Computed values

crystal	space group	case	functional	remark	result	measured
β-TaNO	-	-	DSH	-	calculated largest energy gap near the Fermi level 3.442 eV; calculated gap between the highest occupied and lowest unoccupied levels 3.442 eV	band gap = 2.4 eV (powder, diffuse reflectance)
TiZrSe2Te2	P2/m	two-dimensional structure, 1 ML	r²SCAN+SOC	doubtful: it includes the strain energy of another functional's geometry	E_form -1.15 eV per atom	-
BiGaPt2Zr2	I-42d	-	WC	doubtful: it includes the strain energy of another functional's geometry	E_form -0.89 eV per atom	-
ReCaBa2O6(100) surface	I4/m	5.9 Å thick	DFT-PBEsol	-	density of electronic states g(E) within roughly 0.2 eV on either side of the Fermi level 0.464 states/eV per atom	-
Al2Cu9Y3	C2/m	-	rMS-RPBEl	-	density of electronic states g(E) within roughly 0.4 eV on either side of the Fermi level 0.512 states/eV per atom	-
ordered inverse spinel zinc orthotitanate	-	Fe-for-Ti substitution, site fraction 1/4	DFT-r2SCAN	-	a-axis lattice constant 5.986 Å; unit cell dimension c 8.345 Å; average nearest-neighbor distance at the 6-coordinate dopant site 1.906 Å; relative change in mean atomic volume -1.465 %	-
V3MoSe8	Pm	neutral interstitial B, relative to the pure elements, supercell of 24 atoms	DFT (LDA)	doubtful: it includes the strain energy of another functional's geometry	defect formation enthalpy ΔH_f 0.59 eV	-
Cs2Ag2HfSe4	C222	neutral Cs vacancy, 36-atom cell, from the pure elements	DFT-HSE06	doubtful: it includes the strain energy of another functional's geometry	defect formation enthalpy ΔH_f 3.42 eV	-
GaBiO3	P-1	neutral O self-interstitial, simulation box of 30 atoms	DFT (LDA)	-	calculated largest energy gap near the Fermi level 1.452 eV; calculated gap between the highest occupied and lowest unoccupied levels 1.452 eV	-
Co3MoSi5	I-4m2	Ru-for-Co substitution (next to 8 Si), site fraction 1/12	DFT-PBEsol	-	energy of substitution 0.85 eV	-
NiHg2TeO6	R-3	neutral Hg vacancy, simulation box of 40 atoms	DFT-PBEsol	not the ground state; doubtful: the moment doesn't fit the electron count, so bands are partly filled on this k-mesh	density of electronic states g(E) within roughly 0.4 eV on either side of the Fermi level 0.451 states/eV per atom; spin polarisation of the electronic states near the Fermi level -33.78 %; total magnetization of the cell 9.656 Bohr magnetons; maximum local spin moment 1.653 Bohr magnetons	-
Pb8S5Se3	P2/m	neutral S vacancy (site 3 of 4), simulation box of 32 atoms	DFT-PBEsol	-	calculated gap between the highest occupied and lowest unoccupied levels 0.000 eV	-